Calculated properties

lithium hexafluoroarsenate (LiAsF6) in #148, +0.8% (0001) biaxial strain by DFT-r2SCAN (remark: doubtful: the pseudopotential, basis or grid may have caused an error) → energy relative to the unstrained cell -0.246 meV/atom, mean in-plane stress, positive in tension 0.266 GPa
hafnium oxide (HfO2) in #29, -1.5% (001) biaxial strain by DFT-PBE → calculated smallest direct gap 4.513 eV [measured: unstrained HfO2 (phase not stated): smallest direct gap 5.9 eV]
Ga2AlN2As in P3m1, +2.4% uniaxial strain along [11-20] by DFT-PBEsol → density of states within about 0.2 eV of the Fermi level 0.155 states/eV per atom, energy relative to the unstrained cell 2.559 meV/atom, uniaxial stress, positive in tension 2.262 GPa
rock-salt sodium bromide by r²SCAN+rVV10 → volume 25.2 Å³ per atom [measured: volume 26.65 Å³/atom (305 K, diffraction)]
aluminum phosphate (AlPO4) in #82, +2.4% uniaxial strain parallel to [110] by GLLB-SC → mean electron effective mass 0.61 electron masses
Br1 Cs6 I1 O2 in #123 by SevenNet-0 (machine-learned potential) (remark: without LO-TO splitting) → highest zone-center phonon frequency 224 cm⁻¹
Ga1 In5 Se2 Te4, freestanding sheet, +1% equibiaxial in-plane strain by DFT-PBEsol → calculated band gap 1.41 eV
Al4 Bi2 P1 Sb1 in #156 by DFT-r2SCAN → lowest optical phonon at the zone centre (negative if imaginary) 32.21 cm⁻¹
hcp cobalt in #194, +1.6% (0001) biaxial strain by DFT-PBE → lattice constant a 2.531 Å, lattice constant c 3.997 Å, density 8.824 g/cm³, mean distance to the nearest neighbour 2.476 Å, shortest distance from Co to its first shell of neighbours 2.476 Å, longest distance from Co to its first shell of neighbours 2.531 Å [measured: unstrained Co (P63/mmc): density 8860 kg/m³ (at STP); unstrained Co (α, hcp, P63/mmc): a = 2.5, c = 4.05 Å (phase stable below 450 C)]
PZT 50/50 (Pb2ZrTiO6) in #99, -3% (100) biaxial strain by DFT-PBEsol (remark: without LO-TO splitting) → highest zone-center phonon frequency 794 cm⁻¹
tungsten disulfide (WS2) in #194, +1.5% (0001) biaxial strain by PET-MAD-S 1.6+D3(BJ) (machine-learned potential) → energy relative to the unstrained cell 8.325 meV/atom, mean in-plane stress, positive in tension 4.883 GPa
Pt4B3 in C2/c by DFT-PBE → calculated band gap 0.00 eV
β-zirconium molybdate, -1.5% (010) biaxial strain by vdW-DF-cx → calculated band gap 2.79 eV
Cr2 Sc1 in #194 by DFT-r2SCAN → density 5.596 g/cm³, mean distance to the nearest neighbour 2.619 Å, lattice constant a 5.046 Å, lattice constant c 8.018 Å, mean distance from the Sc site to its 16 nearest neighbours 2.963 Å
ScGaMgO4 in R3m by DFT-PBEsol → formation energy -2.79 eV per atom
Pb1 Se1 Sn1 Te1 in #123, uniaxially strained by +3% along [001], zero transverse strain by DFT-r2SCAN → energy relative to the unstrained cell 9.229 meV/atom, uniaxial stress, positive in tension 2.992 GPa